With SevenNet-l3i5 (machine-learned potential), we obtain for RbNaH2 [Amm2, No. 38] an atomic volume of 21.7 Å3/atom.
With AM05, we obtain for A15 V3Sb an atomic volume of 14.6 Å3/atom. When it is measured, the volume is 15.07 Å³/atom (diffraction).
With rev-vdW-DF2, we obtain for L11 PtCu [R-3m, No. 166] (P = 3 GPa) an atomic volume of 13.7 Å3/atom.
With PBEsol, we obtain for Zn2AlGaP2O2 [Pc, No. 7] an atomic volume of 15.4 Å3/atom.
With PET-OMat-S (machine-learned potential), we obtain for NiMn [Pmmn] an atomic volume of 10.7 Å3/atom. When NiMn (P4/mmm) is measured, the volume is 11.89 Å³/atom (diffraction).
With optB86b-vdW, we obtain for Li2GeF6 [P-31m, No. 162] an atomic volume of 10.0 Å3/atom. In experiments on Li2GeF6 (P321), the volume is 10.48 Å³/atom (diffraction).
With r2SCAN, we obtain for HfCu6Ga [P4/mmm, No. 123] an atomic volume of 13.3 Å3/atom.
Calculations on WTa2VC3 [R3m, No. 160] with r2SCAN yield an atomic volume of 11.4 Å3/atom.